{"formula": "orthorhombic CsCu2I3", "sg": "#63", "case": "+1.5% (010) biaxial strain", "xc": "GGA-PBEsol", "hole effective mass (harmonic mean over directions) [m_e]": 1.113, "strain energy [meV atom⁻¹]": 1.328, "average in-plane stress (tensile positive) [GPa]": 0.426}
{"formula": "α-bismuth trioxide", "sg": "#14", "xc": "r²SCAN", "hole effective mass (harmonic mean over directions) [m_e]": 1.192}
{"formula": "trigonal CdZn5SeTe5", "sg": "#156", "xc": "DFT-LDA", "electron effective mass [m_e]": 0.07}
{"formula": "YLuO3", "sg": "P3m1", "xc": "GGA-PBE", "atomic volume [Å3/atom]": 13.4}
{"formula": "orthorhombic Ba2BiTaO6", "sg": "#25", "xc": "GGA-PBE", "softest optical mode frequency at q = 0 (negative if unstable) [cm⁻¹]": -29.91, "mean electronic dielectric constant ε∞": 4.617, "orientationally averaged refractive index in the long-wavelength limit": 2.149}
{"formula": "AuIn4", "sg": "Ccce", "xc": "r²SCAN", "DOS near EF (about ±0.2 eV) [states/eV per atom]": 0.353}
{"formula": "tetragonal Sc6GaC2Bi", "sg": "#123", "case": "+3% [001] uniaxial strain, lateral dimensions fixed", "xc": "GGA-PBEsol", "mean distance to the closest neighbouring atom [Å]": 2.433, "distance from scandium to the closest atom in its first coordination shell [Å]": 2.241, "largest Sc–ligand distance in the first coordination shell [Å]": 2.302}
{"formula": "CdZnS2", "sg": "R3m", "case": "on the lattice of CdZnSe2", "xc": "GGA-PBEsol", "mean distance to the closest neighbouring atom [Å]": 2.475, "average nearest-neighbor distance at the 4-coordinate S site [Å]": 2.537}
{"formula": "NaMgSb", "sg": "P4/nmm", "case": "-3.6% biaxial strain in the (001) plane", "xc": "MS2", "theoretical energy gap [eV]": 1.01}
{"formula": "orthorhombic Hf2ZrMoO8", "sg": "#38", "xc": "GGA-PBE", "magnetic moment per atom [μB per atom]": 0.17}
{"formula": "rhombohedral Sn3HgSe4", "sg": "#166", "xc": "LAK", "remark": "doubtful: it includes the strain energy of another functional's geometry", "formation energy [eV/atom]": -0.18}
{"formula": "tetragonal Ba2RuNbO6", "sg": "#123", "case": "+3% strain applied along the [110] axis", "xc": "r²SCAN", "atomic volume [Å3/atom]": 13.6}
{"formula": "monoclinic Al8As7Sb", "sg": "#6", "case": "-1.2% strain applied along the [010] axis", "xc": "r²SCAN", "theoretical energy gap [eV]": 1.51}
{"formula": "rhombohedral Cd7ZnS4Te4", "sg": "#160", "case": "+3% [0001] uniaxial strain, lateral dimensions fixed", "xc": "GGA-PBE", "strain energy [meV atom⁻¹]": 6.803, "uniaxial stress σ (positive in tension) [GPa]": 2.409}
{"formula": "BaSrGe2O6", "sg": "P4/mmm", "xc": "rigid-ion Morse (force field)", "incompressibility [GPa]": 194}
{"formula": "monoclinic bismuth disulfide", "sg": "#12", "xc": "DFT-LDA", "theoretical energy gap [eV]": 0.83, "lab value": "optical gap 1.1 eV (at an unstated temperature, by UV-Vis-NIR spectroscopy)"}